{"compound": "Ta3B4", "space_group": "Immm", "observed": "volume 10.30 Å³/atom (diffraction)", "method": "r2SCAN meta-GGA", "mean atomic volume [Å3/atom]": 10.3}
{"compound": "GaIn2Cu3Se6", "space_group": "C2, monoclinic", "method": "r2SCAN meta-GGA", "mean atomic volume [Å3/atom]": 23.6}
{"compound": "CdCu2P8", "space_group": "P-1, triclinic", "method": "r2SCAN+rVV10", "mean atomic volume [Å3/atom]": 18.3}
{"compound": "Au3Cu2Cs", "space_group": "P6/mmm, hexagonal", "method": "r2SCAN meta-GGA", "mean atomic volume [Å3/atom]": 21.0}